Simulation summary

1. Pd3PtAl3Ge [R3, No. 146], (0001) biaxial strain, ε = +0.8%: DFT-PBEsol lattice constant a 6.967 Å, lattice constant c 8.330 Å, crystallographic density Dx 9.502 g/cm³, average nearest-neighbour interatomic distance 2.564 Å, minimum first-shell distance around Pd 2.554 Å, longest Pd–neighbour distance in the first coordination sphere 3.042 Å
2. Hf2Sn2S7Te [Cm], at 4 GPa: DFT (r2SCAN) lattice constant a 12.58 Å, cell length b 7.275 Å, lattice constant c 7.220 Å, crystallographic density Dx 5.742 g/cm³, average nearest-neighbour interatomic distance 2.538 Å, minimum first-shell distance around Te 2.795 Å
3. TaNbV3Mn [R3m]: DFT-PBE lattice constant a 5.043 Å, lattice constant c 12.00 Å, crystallographic density Dx 9.081 g/cm³, average nearest-neighbour interatomic distance 2.610 Å, minimum first-shell distance around Nb 2.887 Å, longest Nb–neighbour distance in the first coordination sphere 3.074 Å
4. Na2ZnSiO4 [Pc, No. 7], (001) biaxial strain, ε = +1.2%: DFT (r2SCAN) lattice constant a 5.293 Å, cell length b 5.512 Å, lattice constant c 8.674 Å, crystallographic density Dx 3.357 g/cm³, average nearest-neighbour interatomic distance 1.838 Å, minimum first-shell distance around Si 1.638 Å [measured: Na2ZnSiO4 (Pc): a = 5.24 Å (diffraction, on the paper's own axes); unstrained Na2ZnSiO4 (Pc): density 3.4 g/cm³ (single crystal)]
5. Mg2Si [Fm-3m]: DFT (r2SCAN) lattice constant a 6.328 Å, crystallographic density Dx 2.011 g/cm³, average nearest-neighbour interatomic distance 2.740 Å [measured: a = 6.338 Å (300 K), density 2 g/cm³ (300 K, X-ray)]
6. MgPd6Au [P4/mmm], +3% biaxial strain in the (110) plane: DFT-PBEsol lattice constant a 3.923 Å, lattice constant c 8.083 Å, crystallographic density Dx 11.50 g/cm³, average nearest-neighbour interatomic distance 2.698 Å, minimum first-shell distance around Pd 2.698 Å, longest Pd–neighbour distance in the first coordination sphere 2.847 Å
7. HfTiS4 [Cmmm, No. 65], (001) biaxial strain, ε = +1.5%: DFT-PBE lattice constant a 8.572 Å, cell length b 8.647 Å, lattice constant c 3.530 Å, crystallographic density Dx 4.500 g/cm³, average nearest-neighbour interatomic distance 2.451 Å, minimum first-shell distance around Ti 2.406 Å
8. MgZnO2 [Pmn2_1, No. 31], (001) biaxial strain, ε = -1%: DFT-PBEsol lattice constant a 3.236 Å, cell length b 5.418 Å, lattice constant c 5.615 Å, crystallographic density Dx 4.106 g/cm³, average nearest-neighbour interatomic distance 1.943 Å, minimum first-shell distance around O 1.942 Å
9. YSc2In2N5 [Immm, No. 71], (100) biaxial strain, ε = +2%: DFT-PBEsol lattice constant a 3.255 Å, cell length b 4.768 Å, lattice constant c 16.47 Å, crystallographic density Dx 6.216 g/cm³, average nearest-neighbour interatomic distance 2.285 Å, minimum first-shell distance around N 2.248 Å
10. PtNiSi2 [Pmc2_1, No. 26], under uniaxial strain of -1.2% in the [010] direction: DFT-PBEsol lattice constant a 3.472 Å, cell length b 5.707 Å, lattice constant c 5.357 Å, crystallographic density Dx 9.695 g/cm³, average nearest-neighbour interatomic distance 2.312 Å, minimum first-shell distance around Ni 2.286 Å
11. LuCoGe3 [Cmmm]: DFT-PBE lattice constant a 4.077 Å, cell length b 21.63 Å, lattice constant c 4.032 Å
12. SnSi2O6 [C2, No. 5]: DFT-PBEsol lattice constant a 9.200 Å, cell length b 4.865 Å, lattice constant c 5.679 Å, crystallographic density Dx 3.539 g/cm³, average nearest-neighbour interatomic distance 1.660 Å, β (conventional cell) 90.72 degrees
13. WMoSTe3 [Imm2, No. 44], (010) biaxial strain, ε = -1%: rev-vdW-DF2 lattice constant a 3.417 Å, cell length b 27.85 Å, lattice constant c 5.916 Å, crystallographic density Dx 8.195 g/cm³, average nearest-neighbour interatomic distance 2.625 Å, minimum first-shell distance around W 2.722 Å
14. WNbP2Br2 [P-6m2], +1.6% biaxial strain in the (0001) plane: rev-vdW-DF2 lattice constant a 3.321 Å, lattice constant c 12.41 Å, crystallographic density Dx 6.987 g/cm³, average nearest-neighbour interatomic distance 2.564 Å, minimum first-shell distance around Br 2.671 Å, longest Br–neighbour distance in the first coordination sphere 2.671 Å
15. Na3BN2 [P2_1/c, No. 14], (100) biaxial strain, ε = +0.8%: DFT (r2SCAN) lattice constant a 5.646 Å, cell length b 7.948 Å, lattice constant c 7.875 Å, crystallographic density Dx 2.179 g/cm³, average nearest-neighbour interatomic distance 1.893 Å, minimum first-shell distance around N 1.348 Å [measured: Na3BN2 (P21/c): a = 5.724, b = 7.944, c = 7.893 Å (X-ray powder diffraction, on the paper's own axes); unstrained Na3BN2 (monoclinic, P21/c): density 2.1 g/cm³]
16. Cd5S2Se2Te [Imm2]: DFT-PBEsol lattice constant a 4.289 Å, cell length b 21.51 Å, lattice constant c 6.034 Å, crystallographic density Dx 5.439 g/cm³, average nearest-neighbour interatomic distance 2.587 Å
17. Ba2ScTaO6 [Pmm2], +1.5% uniaxial strain along [100]: DFT (r2SCAN) lattice constant a 4.165 Å, cell length b 8.296 Å, lattice constant c 4.111 Å, crystallographic density Dx 6.973 g/cm³, average nearest-neighbour interatomic distance 2.163 Å, minimum first-shell distance around Ba 2.788 Å
18. Pd5Ge2Si3 [C2/m, No. 12], at 4 gigapascals: DFT-PBEsol lattice constant a 12.79 Å, cell length b 3.848 Å, lattice constant c 6.671 Å, crystallographic density Dx 8.424 g/cm³, average nearest-neighbour interatomic distance 2.417 Å, minimum first-shell distance around Pd 2.347 Å
19. Cs2RbYF6 [Fm-3m]: DFT-PBE lattice constant a 9.798 Å, crystallographic density Dx 3.913 g/cm³, average nearest-neighbour interatomic distance 2.494 Å [measured: a = 9.625 Å (diffraction)]
20. CoFe [P-6m2, No. 187]: DFT-PBEsol lattice constant a 2.422 Å, lattice constant c 3.864 Å, crystallographic density Dx 9.710 g/cm³, average nearest-neighbour interatomic distance 2.385 Å [measured: CoFe (wairauite, Pm-3m): density 8.23 g/cm³ (calculated from X-ray cell)]
21. Eu2Os3B5 [C2, No. 5]: PBE+U lattice constant a 10.82 Å, cell length b 4.086 Å, lattice constant c 8.036 Å, β (conventional cell) 124.5 degrees [measured: b = 4.071, c = 8.001 Å (diffraction, on the paper's own axes)]
22. NiAs-type NiBi, under uniaxial strain of -2% in the [0001] direction: DFT (r2SCAN) lattice constant a 4.153 Å, lattice constant c 5.127 Å, crystallographic density Dx 11.61 g/cm³, average nearest-neighbour interatomic distance 2.641 Å, minimum first-shell distance around Ni 2.563 Å, longest Ni–neighbour distance in the first coordination sphere 2.719 Å [measured: unstrained NiBi (NiAs type, P63/mmc): a = 4.07, c = 5.36 Å (composition may deviate from nominal)]
23. HfZrV2Si4 [Pmm2, No. 25]: DFT (r2SCAN) lattice constant a 3.550 Å, cell length b 7.322 Å, lattice constant c 4.810 Å, crystallographic density Dx 6.428 g/cm³, average nearest-neighbour interatomic distance 2.531 Å
24. Sn2NBr, two-dimensional structure, uniaxial strain εyy = -0.8%, y in-plane and ⊥ shortest lattice vector: DFT-PBE lattice constant a 3.690 Å, cell length b 4.704 Å, average nearest-neighbour interatomic distance 2.387 Å, thickness between the outermost atoms 8.642 Å, minimum first-shell distance around N 2.228 Å, longest N–neighbour distance in the first coordination sphere 2.289 Å